Calculated properties

* Ag1 S2 Sc1 [P3m1, trigonal]: HSE06 C44 13.95 GPa, Poisson's ratio (Voigt–Reuss–Hill average) 0.351, vL (polycrystal) 4.883 km s⁻¹, polycrystalline shear wave velocity 2.341 km s⁻¹, Debye temperature derived from elastic moduli 283.9 K
* Ag2 Co3 Cu2 [R3m, rhombohedral]: MACE-MPA-0 (machine-learned potential) C44 39.18 GPa, Poisson's ratio (Voigt–Reuss–Hill average) 0.332, vL (polycrystal) 4.647 km s⁻¹, polycrystalline shear wave velocity 2.330 km s⁻¹, Debye temperature derived from elastic moduli 327.2 K
* C2 Ti2 W1 [R3m, rhombohedral]: PET-OMat-S (machine-learned potential) C44 114.1 GPa, Poisson's ratio (Voigt–Reuss–Hill average) 0.261
* γ-H4NI: HSE06+D3 C44 5.98 GPa, Poisson's ratio (Voigt–Reuss–Hill average) 0.246
* Al1 Ge1 O3 [P-31m, trigonal]: SevenNet-l3i5 (machine-learned potential) C44 36.25 GPa, Poisson's ratio (Voigt–Reuss–Hill average) 0.285, vL (polycrystal) 7.245 km s⁻¹, polycrystalline shear wave velocity 3.971 km s⁻¹, Debye temperature derived from elastic moduli 574.6 K
* Ti2PdCu2 [P4/nmm]: PET-MAD-S 1.6 (machine-learned potential) C44 76.20 GPa, Poisson's ratio (Voigt–Reuss–Hill average) 0.352
* Ga1 Ir2 Zn1 [P4/mmm, tetragonal]: MACE-MPA-0 (machine-learned potential) C44 102.6 GPa, Poisson's ratio (Voigt–Reuss–Hill average) 0.333, vL (polycrystal) 4.696 km s⁻¹, polycrystalline shear wave velocity 2.349 km s⁻¹, Debye temperature derived from elastic moduli 325.7 K
* Fr1 Li1 Po2 Zn1 [I-4m2, tetragonal]: PET-MAD-S 1.6 (machine-learned potential) C44 13.91 GPa, Poisson's ratio (Voigt–Reuss–Hill average) 0.217, vL (polycrystal) 2.411 km s⁻¹, polycrystalline shear wave velocity 1.449 km s⁻¹, Debye temperature derived from elastic moduli 146.2 K
* C7 Hf2 Ta2 V3 [R3m, rhombohedral]: MACE-MPA-0 (machine-learned potential) C44 219.4 GPa, Poisson's ratio (Voigt–Reuss–Hill average) 0.241
* Ge1 O4 Ti1 [I41/a, tetragonal]: r2SCAN C44 25.04 GPa, Poisson's ratio (Voigt–Reuss–Hill average) 0.372
* Fe4 Ni1 Pt3 [P4/mmm, tetragonal]: EAM (force field) C44 94.26 GPa, Poisson's ratio (Voigt–Reuss–Hill average) 0.378, vL (polycrystal) 4.186 km s⁻¹, polycrystalline shear wave velocity 1.854 km s⁻¹, Debye temperature derived from elastic moduli 269.4 K
* Fe1 Pd3 Ti4 [P4/mmm, tetragonal]: PET-OMat-S (machine-learned potential) C44 54.57 GPa, Poisson's ratio (Voigt–Reuss–Hill average) 0.363, vL (polycrystal) 5.211 km s⁻¹, polycrystalline shear wave velocity 2.414 km s⁻¹, Debye temperature derived from elastic moduli 328.2 K
* ZnAl4As4Se [R3m]: MACE-MPA-0+D3(BJ) (machine-learned potential) C44 29.35 GPa, Poisson's ratio (Voigt–Reuss–Hill average) 0.321, vL (polycrystal) 5.655 km s⁻¹, polycrystalline shear wave velocity 2.902 km s⁻¹, Debye temperature derived from elastic moduli 341.6 K
* Al1 Pd5 Zn2 [I4/mmm, tetragonal]: PET-OMat-S (machine-learned potential) C44 77.91 GPa, Poisson's ratio (Voigt–Reuss–Hill average) 0.351, vL (polycrystal) 4.698 km s⁻¹, polycrystalline shear wave velocity 2.250 km s⁻¹, Debye temperature derived from elastic moduli 307.6 K
* RhPd3As8 [R-3]: SevenNet-0 (machine-learned potential) C44 19.69 GPa, Poisson's ratio (Voigt–Reuss–Hill average) 0.429, vL (polycrystal) 4.382 km s⁻¹, polycrystalline shear wave velocity 1.549 km s⁻¹, Debye temperature derived from elastic moduli 197.7 K
* Cu1 In3 Ir2 Mg3 [P-62m, hexagonal]: PET-MAD-S 1.6 (machine-learned potential) C44 45.07 GPa, Poisson's ratio (Voigt–Reuss–Hill average) 0.311, vL (polycrystal) 4.100 km s⁻¹, polycrystalline shear wave velocity 2.145 km s⁻¹, Debye temperature derived from elastic moduli 273.3 K
* CdSn3Se4 [R-3m]: PET-OMat-S (machine-learned potential) C44 20.64 GPa, Poisson's ratio (Voigt–Reuss–Hill average) 0.347, vL (polycrystal) 3.450 km s⁻¹, polycrystalline shear wave velocity 1.671 km s⁻¹, Debye temperature derived from elastic moduli 186.8 K
* Mg5 Zr4 [I4/mmm, tetragonal]: PET-OMAD-S (machine-learned potential) C44 47.29 GPa, Poisson's ratio (Voigt–Reuss–Hill average) 0.308, vL (polycrystal) 4.627 km s⁻¹, polycrystalline shear wave velocity 2.437 km s⁻¹, Debye temperature derived from elastic moduli 288.8 K
* As1 C2 Hf4 In1 [P-6m2, hexagonal]: PET-MAD-S 1.6 (machine-learned potential) C44 97.10 GPa, Poisson's ratio (Voigt–Reuss–Hill average) 0.206, vL (polycrystal) 4.875 km s⁻¹, polycrystalline shear wave velocity 2.966 km s⁻¹, Debye temperature derived from elastic moduli 382.3 K
* V3C2 [R-3c]: PET-OMat-S (machine-learned potential) C44 143.0 GPa, Poisson's ratio (Voigt–Reuss–Hill average) 0.282, vL (polycrystal) 8.568 km s⁻¹, polycrystalline shear wave velocity 4.723 km s⁻¹, Debye temperature derived from elastic moduli 720.2 K
* Al1 Co1 Nb1 Pt1 [F222, orthorhombic]: MACE-MPA-0 (machine-learned potential) C44 78.51 GPa, Poisson's ratio (Voigt–Reuss–Hill average) 0.356, vL (polycrystal) 5.084 km s⁻¹, polycrystalline shear wave velocity 2.404 km s⁻¹, Debye temperature derived from elastic moduli 330.1 K
* TiNb2Mo [F-43m]: PBEsol C44 23.41 GPa, Poisson's ratio (Voigt–Reuss–Hill average) 0.414, vL (polycrystal) 5.246 km s⁻¹, polycrystalline shear wave velocity 2.004 km s⁻¹, Debye temperature derived from elastic moduli 266.3 K [measured: TiNb2Mo (alloy, Im-3m): Debye temperature = 322 K (calorimetric, T^3 term of low-temperature heat capacity)]
* ordered Hf0.5Zr0.5Au [P4mm, tetragonal]: PET-OMat-S (machine-learned potential) C44 85.54 GPa, Poisson's ratio (Voigt–Reuss–Hill average) 0.296, vL (polycrystal) 3.950 km s⁻¹, polycrystalline shear wave velocity 2.127 km s⁻¹, Debye temperature derived from elastic moduli 261.2 K
* Al1 Cl1 Se1 [P3m1, trigonal]: HSE06+D3 C44 2.49 GPa, Poisson's ratio (Voigt–Reuss–Hill average) 0.272
* Ti7C2N5 [R-3m]: GFN1-xTB (tight binding) C44 105.8 GPa, Poisson's ratio (Voigt–Reuss–Hill average) 0.301
* La1 Si4 Sr1 [I-4m2, tetragonal]: MACE-MPA-0 (machine-learned potential) C44 38.98 GPa, Poisson's ratio (Voigt–Reuss–Hill average) 0.283, vL (polycrystal) 5.144 km s⁻¹, polycrystalline shear wave velocity 2.829 km s⁻¹, Debye temperature derived from elastic moduli 334.9 K
* C3 Nb1 Ta1 V1 [P3m1, trigonal]: PET-OMat-S (machine-learned potential) C44 200.9 GPa, Poisson's ratio (Voigt–Reuss–Hill average) 0.247
* Zr3RhPd2Al3 [P-62m]: PET-MAD-S 1.6 (machine-learned potential) (remark: doubtful: it relaxed to a cell whose proportions differ from the given one's by over 8%) C44 70.86 GPa, Poisson's ratio (Voigt–Reuss–Hill average) 0.370, vL (polycrystal) 5.237 km s⁻¹, polycrystalline shear wave velocity 2.382 km s⁻¹, Debye temperature derived from elastic moduli 307.8 K
* Cu2ZnSnS4 [I-42m]: MACE-MPA-0 (machine-learned potential) C44 37.52 GPa, Poisson's ratio (Voigt–Reuss–Hill average) 0.330, vL (polycrystal) 4.743 km s⁻¹, polycrystalline shear wave velocity 2.390 km s⁻¹, Debye temperature derived from elastic moduli 292.0 K [measured: Cu2ZnSnS4 (I-4): Debye temperature = 302 K (single crystal, calorimetric, heat capacity below 7 K)]
* Co3Al4 [R-3m]: EAM (force field) C44 66.22 GPa, Poisson's ratio (Voigt–Reuss–Hill average) 0.287, vL (polycrystal) 6.659 km s⁻¹, polycrystalline shear wave velocity 3.640 km s⁻¹, Debye temperature derived from elastic moduli 516.1 K
* KNaMg2Bi2 [P4mm]: PET-MAD-S 1.6+D3(BJ) (machine-learned potential) C44 9.69 GPa, Poisson's ratio (Voigt–Reuss–Hill average) 0.261, vL (polycrystal) 3.032 km s⁻¹, polycrystalline shear wave velocity 1.725 km s⁻¹, Debye temperature derived from elastic moduli 183.0 K
* Co2 Fe13 Pt1 [P4/mmm, tetragonal]: PET-OMat-S (machine-learned potential) C44 109.1 GPa, Poisson's ratio (Voigt–Reuss–Hill average) 0.283